Simulation summary

When cubic Y₄PSe₃ in No. 221 is calculated with PET-MAD-S 1.6 (machine-learned potential) (remark: without LO-TO splitting), the top optical phonon is 238 cm-1. Experimentally, unstrained Tm (hcp, P63/mmc) has a = 3.537, c = 5.562 Å (293 K) and a density of 9321 kg/m³ (297 K). When hexagonal close-packed Tm (uniaxial [112̄0] strain of -1%) is calculated with DFT (PBEsol), the lattice constant c is 5.771 Å, the density is 9.076 g/cm³, the mean distance to the nearest neighbour is 3.485 Å, the shortest distance from Tm to its first shell of neighbours is 3.485 Å, the longest distance from Tm to its first shell of neighbours is 3.537 Å and the mean transverse strain is 0.520 %. When tetragonal Cu₂NF in No. 115 is calculated with r²SCAN+D3(BJ) (remark: doubtful: it includes the strain energy of another functional's geometry), the energy of formation is -0.25 eV/atom. When trigonal Cd₂STe in No. 156 is calculated with PET-OMat-S (machine-learned potential), the volume is 31.0 Å³/atom. We ran PET-OMat-S (machine-learned potential) on trigonal HgZnS₂ in No. 156 (ε_biax = +1% in the (112̄0) plane) and found that its volume is 23.7 Å³/atom. We ran r2SCAN meta-GGA on tetragonal BaSrZr₂O₆ in No. 123 and found that its calculated band gap is 3.80 eV. When monoclinic Ti₄NiCu₃Al₄ in No. 6 is calculated with DFT (PBE), the net moment is 0.35 μB/atom. In the lab, CdS (hexagonal, P63mc) at ambient pressure shows a static permittivity of 10 (at 1 MHz). When rock-salt CdS in No. 225 (pressure: 3 GPa) is calculated with DFT (PBE), the static permittivity is 29.4. When a two-dimensional (2D) nanosheet of WMoTe₄ (in-plane uniaxial ε = -0.75%, ⊥ shortest lattice translation) is calculated with DFT (PBEsol), the energy relative to the unstrained cell is 0.575 meV/atom and the uniaxial stress, positive in tension is -0.701 N/m. When rhombohedral Ni₄GeSi₃ in No. 146 (ε_biax = -1% in the (0001) plane) is calculated with DFT (PBEsol), the volume is 11.4 Å³/atom. We ran SCAN on monoclinic Ta₆CP₅ in No. 10 and found that its density of states within about 0.4 eV of the Fermi level is 0.504 states/eV per atom. When tetragonal La₂ScAlO₆ in No. 87 (uniaxial [100] strain of +1%) is calculated with DFT (PBEsol), the volume is 11.9 Å³/atom. We ran DFT (PBE) on orthorhombic RbOH in No. 63 (shear strain of +4.5% between the [010] and [001] directions) (remark: doubtful) and found that its hole mass (harmonic mean over directions) is 2.073 m_e. We ran DFT (PBEsol) on tetragonal YBaCuFeO₅ in No. 99 (ε_biax = +2.4% in the (001) plane) and found that its strain normal to the (001) plane is -2.349 %. When hexagonal V₇Ru₆C₈ in No. 175 is calculated with DFT (PBE), the largest spin moment on one atom is 0.000 μB. When monoclinic Ti₂PtPdSi₄ in No. 6 (uniaxial [010] strain of -2%) is calculated with rev-vdW-DF2, the density of states within about 0.2 eV of the Fermi level is 0.416 states/eV per atom. We ran DFT-LDA on Ba2LaAsO6 in Fm-3m and found that its mean electron mass is 0.54 m_e. We ran DFT (PBE) on hexagonal MgCu₂TiO₄ in No. 187 (remark: doubtful) and found that its density of states within about 0.2 eV of the Fermi level is 0.429 states/eV per atom and its largest spin moment on one atom is 0.182 μB. We ran HSE06 hybrid DFT on CdPbTe2 in P-4m2 (on the lattice of CdHgTe2) and found that its calculated smallest direct gap is 1.491 eV. In experiments on K3Sb (Fm-3m) at ambient pressure, the volume is 38.29 Å³/atom (diffraction). When cubic K₃Sb (pressure: 0.5 GPa) is calculated with MACE-MPA-0 (machine-learned potential), the volume is 36.3 Å³/atom. When β′-NbRu (pressure: 3 GPa) is calculated with DFT (PBE), the density of states within about 0.2 eV of the Fermi level is 1.185 states/eV per atom and the mean Fermi velocity is 4.558 10⁵ m/s. When rhombohedral Al₅P₃As₂ in No. 160 is calculated with DFT (PBEsol), the volume is 21.4 Å³/atom. When trigonal InGa₄YN₆ in No. 156 is calculated with WC, the mean electron mass is 0.14 m_e. We ran DFT (PBE) on orthorhombic GeFeH₂ in No. 65 and found that its energy of formation is 0.52 eV/atom.